Crystal	Symmetry	System	expt.	Functional	Result
orthorhombic AsK	P212121	-	volume 31.13 Å³/atom (293 K, diffraction)	r2SCAN	volume 31.4 Å³ per atom
orthorhombic In2PtY	Cmcm	-	-	r2SCAN	bulk modulus 101 GPa
rhombohedral plumbous oxide (PbO)	R-3	-	PbO (red, P4/nmm): formation enthalpy -218.9 kJ/mol (298 K)	SCAN	formation energy -1.06 eV per atom
hexagonal AsC2Nb3	P63/mmc	-	-	r2SCAN	density 7.87 g/cm³; energy above competing phases 62 meV/atom; cohesive energy 6.89 eV/atom; states at Fermi level 0.63 per eV per atom
Na2Ba3Bi2Zn2Zr2O7	I4/mmm	-	-	r2SCAN	shear modulus 32 GPa; Young's modulus 84 GPa
W4BeB4	C2/m	(31-1) surface	-	r2SCAN	surface energy 2.53 J/m²
Ti2FeCo5	P4/mmm	(102) surface	-	r2SCAN	surface energy 2.58 J/m²
tetragonal As4Ga2GeZn	I-4	compare: mixture	-	RPBE against the same mixture relaxed again	energy in RPBE above the mixture of its competing phases 8 meV per atom